Calculated properties

Formula & Space group & System & Functional & Remark & Result & experimental value \\
\hline
AlNbIrTe5 & P21/m & - & r2SCAN+rVV10 & - & ρ_calc 6.97 g/cm^3; energy above the lowest-energy combination of other phases 49 meV/atom; E_coh 4.29 eV atom⁻¹; D(EF) 0.20 per eV per atom & - \\
HgCdGeSiP4 & I-4 & (101) surface & r2SCAN+rVV10 & - & surface energy per unit area 0.87 J/m² & - \\
CaBiSiO4Cl & P2/c & - & r2SCAN+rVV10 & the crystal is unstable & decomposition energy per O2 released 4.68 eV per molecule & - \\
WAsBr & Pnma & - & DFT-PBEsol & - & ρ_calc 8.49 g/cm^3; energy above the lowest-energy combination of other phases 212 meV/atom; D(EF) 0.12 per eV per atom & - \\
CaNdNi6 & P3m1 & - & DFT-r2SCAN & - & cell volume per atom 14.5 A^3/atom & - \\
Hg3Cd4Te6I2 & P3m1 & - & r2SCAN+rVV10 & - & incompressibility 28 GPa & - \\
(11-2)-oriented Li4Be3O5 surface & C2 & - & DFT-r2SCAN & may be polar & surface energy per unit area 0.86 J/m² & - \\
Sc2O2Se & P-3m1 & - & diffusion Monte Carlo on cohesion (with LDA's fixed nodes) & - & atomisation energy per atom calculated with diffusion QMC 6.37 eV atom⁻¹ & - \\
RbTlFeCrVO5(PO4) & Pnma & - & r2SCAN+U & the magnetic order is undecided & net spin moment 0.13 Bohr magnetons per atom & - \\
W9C & I4/mmm & - & DFT-r2SCAN & - & net spin moment 0.00 Bohr magnetons per atom & - \\
Mn4Ir3Al4 & P4/mmm & (001) surface & DFT-r2SCAN & - & surface energy per unit area 1.99 J/m² & - \\
Cu12Fe17OsO40 & C2/m & - & DFT-r2SCAN & - & net spin moment 0.06 Bohr magnetons per atom & - \\
Mn8Al4B8PoO24S & P-42m & - & r2SCAN+U & - & cell volume per atom 11.9 A^3/atom & - \\
Heusler Ni2NbSn & - & - & DFT-r2SCAN & - & cell volume per atom 14.5 A^3/atom & volume = 14.58 Å³/atom (diffraction) \\
HfMoRu & Cmcm & - & DFT-r2SCAN & - & cell volume per atom 17.0 A^3/atom & - \\
Ti2V4Mo3C9 & P-6m2 & - & DFT-r2SCAN & - & net spin moment 0.00 Bohr magnetons per atom & - \\
V2NiCu & P42/mmc & - & DFT-r2SCAN & - & ρ_calc 7.76 g/cm^3; energy above the lowest-energy combination of other phases 60 meV/atom; E_coh 4.55 eV atom⁻¹; D(EF) 0.68 per eV per atom & - \\
KBaCu2Ti2S6 & Amm2 & double counting: fixed, bands: r2scan, kelvin: 600 & r2SCAN+DMFT at 600 K with a fixed double counting & - & proportion of states on the magnetic ions at the poorer edge of the DMFT band gap, defined as 0 if the gap is absent or set by a broad band 0.00 % & - \\
ScV6O8 & I-42m & - & DFT-r2SCAN & - & E_f -2.51 eV atom⁻¹ & - \\
Nd2Pd3Sb4 & P4/nmm & - & r2SCAN+rVV10 & - & cell volume per atom 23.2 A^3/atom & - \\
TcAs4 & Cc & (11-1) surface & DFT-r2SCAN & may be polar & surface energy per unit area 0.93 J/m² & - \\
(22-43)-oriented Fe8Si surface & R-3 & - & DFT-r2SCAN & - & surface energy per unit area 2.44 J/m² & - \\
NbCrMnGaC2 & P-6m2 & double counting: fixed, bands: r2scan, kelvin: 600 & r2SCAN+DMFT at 600 K with a fixed double counting & - & proportion of states on the magnetic ions at the poorer edge of the DMFT band gap, defined as 0 if the gap is absent or set by a broad band 0.00 % & - \\
GeV4S8 & F-43m & - & r2SCAN+rVV10 & - & E_f -1.06 eV atom⁻¹ & - \\